When monoclinic Al₃Ga₄As₆Sb (Cm) is calculated with r2SCAN, the a is 7.030 Å, the unit-cell edge length b is 4.061 Å and the lattice parameter c is 23.33 Å.
When orthorhombic ZrSnS₄ (zirconium tin sulfide) (Pmc2₁) is calculated with HSE06+D3, the a is 3.642 Å, the unit-cell edge length b is 6.397 Å, the lattice parameter c is 12.18 Å, the D_calc is 3.957 g/cm^3, the nearest-neighbor distance averaged over all atoms is 2.544 Å and the avg. interlayer spacing is 6.091 Å.
We ran PBEsol on a Zr_{Ta} center in cubic intermetallic TaCoNiAl (F-43m) (1 in 8) and found that its a is 5.916 Å, its ⟨d⟩ from the doped site to its 8 NNs is 2.641 Å and its change in average atomic volume is 0.960 %.
We ran PBEsol on CsGdSe2 (R-3m) and found that its a is 4.233 Å, its lattice parameter c is 24.67 Å, its D_calc is 5.832 g/cm^3, its nearest-neighbor distance averaged over all atoms is 3.055 Å and its mean Cs–neighbor distance (6 nearest neighbors) is 3.542 Å.
When Ta substituting for Co in CoSn2 (I4/mcm) (1 in 8) is calculated with r2SCAN, the a is 6.424 Å, the lattice parameter c is 5.421 Å, the ⟨d⟩ from the doped site to its 10 NNs is 2.810 Å and the change in average atomic volume is 3.479 %.
We ran r2SCAN+D3(BJ) on a Ta_{Nb} center in triclinic NbReS₄ (niobium rhenium sulfide) (P-1) (1 in 6) (remark: doubtful: the cells may differ in a second way, such as a distortion that only some of them made, so their differences needn't come from the stated change) and found that its a is 6.386 Å, its unit-cell edge length b is 6.582 Å, its lattice parameter c is 6.586 Å and its change in average atomic volume is 0.177 %.
When rhombohedral ordered Cd₀.₇₅Zn₀.₂₅S (R3m) is calculated with HSE06, the a is 4.074 Å, the lattice parameter c is 40.19 Å, the D_calc is 4.578 g/cm^3, the nearest-neighbor distance averaged over all atoms is 2.470 Å and the shortest interatomic distance d_min is 2.341 Å.
When a Mn_{Cu} center in tetragonal intermetallic Ca₂YCu₂ (P4/mbm) (1 in 12) is calculated with r2SCAN, the a is 7.449 Å, the lattice parameter c is 4.581 Å, the average distance from the impurity site to its closest neighbour is 2.457 Å and the change in average atomic volume is 1.488 %.
We ran r2SCAN on Na substituting for Rb in RbAuC2 (P4/mmm) (1 in 8) and found that its a is 4.415 Å, its lattice parameter c is 5.187 Å, its ⟨d⟩ from the doped site to its 8 NNs is 2.956 Å and its change in average atomic volume is -3.511 %.
We ran PBEsol on monoclinic Ga₄BNP₄ (Cm) and found that its a is 11.67 Å, its unit-cell edge length b is 3.593 Å, its lattice parameter c is 8.851 Å, its D_calc is 4.363 g/cm^3, its nearest-neighbor distance averaged over all atoms is 2.055 Å and its β (conventional cell) is 118.7 deg.
When a Li_{Cd} center in monoclinic CdCu₂GeSe₄ (Pc) (1 in 4) is calculated with r2SCAN, the a is 6.622 Å, the unit-cell edge length b is 6.963 Å, the lattice parameter c is 10.30 Å, the ⟨d⟩ from the doped site to its 4 NNs is 2.531 Å and the change in average atomic volume is -1.470 %.
When a Ni_{Ag} center in monoclinic AgNCO (P2₁/m) (1 in 8) is calculated with rVV10, the a is 3.342 Å, the unit-cell edge length b is 6.282 Å, the lattice parameter c is 5.579 Å, the ⟨d⟩ from the doped site to its 2 NNs is 1.898 Å and the change in average atomic volume is -3.262 %.
When a Bi_{V} center (site 2 of 3) in monoclinic V₃SnO₈ (vanadium tin oxide) (P2) (1 in 6) is calculated with r2SCAN, the a is 4.774 Å, the unit-cell edge length b is 5.600 Å, the lattice parameter c is 4.992 Å, the ⟨d⟩ from the doped site to its 6 NNs is 2.333 Å and the change in average atomic volume is 8.413 %.
When an Au_{Rh} center (site 1 of 3) in monoclinic Sc₂Ir₃Rh₃B₄ (scandium iridium rhodium boride) (P2/m) (1 in 6) is calculated with PBEsol, the a is 5.299 Å, the unit-cell edge length b is 3.107 Å, the lattice parameter c is 9.281 Å, the ⟨d⟩ from the doped site to its 4 NNs is 2.270 Å and the change in average atomic volume is 1.484 %.
When BaNi2Si (P63/mmc) is calculated with r2SCAN, the a is 4.043 Å, the lattice parameter c is 11.14 Å, the D_calc is 5.953 g/cm^3, the nearest-neighbor distance averaged over all atoms is 2.546 Å and the shortest interatomic distance d_min is 2.357 Å.
When a B_{Si} center (site 3 of 5) in monoclinic Sn₃Ge₄Si₅ (Pm) (1 in 10) is calculated with r2SCAN, the a is 7.012 Å, the unit-cell edge length b is 4.038 Å, the lattice parameter c is 9.999 Å, the ⟨d⟩ from the doped site to its 4 NNs is 2.168 Å and the change in average atomic volume is -3.418 %.
We ran r2SCAN on a Co_{V} center in trigonal V₂AlF₉ (vanadium aluminum fluoride) (P-3m1) (1 in 6) and found that its a is 5.331 Å, its lattice parameter c is 6.531 Å and its change in average atomic volume is -0.559 %.
When tetragonal intermetallic IrCo₁₄Ni (P4/mmm) is calculated with r2SCAN, the a is 5.014 Å and the lattice parameter c is 7.077 Å.
We ran r2SCAN on orthorhombic FrAgS (francium silver sulfide) (Cmcm) and found that its a is 7.243 Å, its unit-cell edge length b is 9.024 Å, its lattice parameter c is 6.528 Å, its D_calc is 5.650 g/cm^3, its nearest-neighbor distance averaged over all atoms is 2.788 Å and its mean Ag–neighbor distance (2 nearest neighbors) is 2.362 Å.
We ran HSE06 on an atomically thin sheet of SrHI and found that its a is 4.259 Å and its out-of-plane distance between the outermost atoms is 5.802 Å.
We ran r2SCAN on tetragonal intermetallic WPt₉In₂ (P4/mmm) and found that its a is 3.988 Å and its lattice parameter c is 11.99 Å.
When a Sb_{Sn} center in monoclinic Al₂SnWO₈ (aluminum tin tungsten oxide) (Cm) (1 in 4) is calculated with HSE06, the a is 12.11 Å, the unit-cell edge length b is 3.787 Å, the lattice parameter c is 6.433 Å, the ⟨d⟩ from the doped site to its 6 NNs is 1.979 Å and the change in average atomic volume is -0.330 %.
When AlLaO3 (R-3c) is measured, a = 3.792 Å (pseudocubic perovskite, single crystal, pseudocubic cell). When rhombohedral AlLaO₃ (R-3c) is calculated with HSE06, the a is 5.358 Å and the lattice parameter c is 13.07 Å.
Experimentally, LaAsO4 (I41/a) has a = 5.169 Å (X-ray diffraction). When scheelite-type LaAsO₄ is calculated with r2SCAN, the a is 5.190 Å and the lattice parameter c is 11.88 Å.
When a Re_{Ir} center in tetragonal intermetallic NbIr (P4/mmm) (1 in 16) is calculated with r2SCAN, the a is 2.872 Å, the lattice parameter c is 3.851 Å, the ⟨d⟩ from the doped site to its 12 NNs is 2.840 Å and the change in average atomic volume is 0.322 %.
We ran r2SCAN on Ge substituting for C (site 2 of 4) in TiNb7Al4C4 (P3m1) (25% Ge) and found that its a is 3.076 Å, its lattice parameter c is 29.73 Å, its ⟨d⟩ from the doped site to its 6 NNs is 2.772 Å and its change in average atomic volume is 5.234 %.
We ran r2SCAN on cubic BaZn₃P₃ (barium zinc phosphide) (Pm-3n) and found that its a is 6.692 Å.
We ran HSE06 on triclinic Al₇P₄As₃ (P1) and found that its a is 5.560 Å, its unit-cell edge length b is 6.812 Å and its lattice parameter c is 8.783 Å.
When an In_{Mg} center in cubic Mg₂Ge (1 in 16) is calculated with r2SCAN, the a is 6.377 Å, the ⟨d⟩ from the doped site to its 4 NNs is 2.801 Å and the change in average atomic volume is 1.088 %.
When Sr2Ir3PtGa4 (P-4m2) is calculated with r2SCAN, the a is 4.302 Å and the lattice parameter c is 10.31 Å.
When hexagonal intermetallic Ta₄Co₃ (P6/mmm) is calculated with r2SCAN, the a is 4.865 Å and the lattice parameter c is 4.910 Å.
We ran r2SCAN on a Cu_{Ni} center in cubic Ti₄Ni₂O (titanium nickel oxide) (Fd-3m) (1 in 8) and found that its a is 11.30 Å, its ⟨d⟩ from the doped site to its 12 NNs is 2.693 Å and its change in average atomic volume is 0.415 %.